Calculated properties

At the PET-OMAD-S (machine-learned potential) level, CrB4 (space group Immm) (+1.6% biaxial strain in the (001) plane) shows a volume of 7 Å³/atom. Measurements on unstrained CrB4 (Immm) find a volume of 7.45 Å³/atom (diffraction).

At the GGA-PBEsol level, InGa2Al3As6 (space group P3m1) shows a volume of 24 Å³/atom.

According to PET-OMat-S (machine-learned potential), AlB2N2P (space group I-4m2) (at 10 GPa) has a volume of 9 Å³/atom.

According to HISS, Ba2SbZnN (space group P4/mmm, tetragonal) has a volume of 28 Å³/atom.